crystal	space group	case	theory	atomic volume [Å3/atom]	measured
CrGe4	Im-3m	-	GGA-PBEsol	17.7	-
kawazulite (Bi2Te2Se)	-	+1.5% uniaxial deformation along [1-100]	GFN1-xTB (tight binding)	28.5	-
HfZrPtS6	P3m1	-	rVV10	21.7	-
YCoRuP2	F222	-	HSE	14.3	-
NbCo4Al5	P4/mmm	-	BEEF-vdW	12.7	-
Al3PSb2	P3m1	-	HISS+SOC	25.9	-
MgSO4	I-4	-1% uniaxial deformation along [001]	HSE	17.5	unstrained MgSO4 (Pnma): volume 11.35 Å³/atom (diffraction)
Hf3Au	Pm-3n	-	BEEF-vdW	20.6	-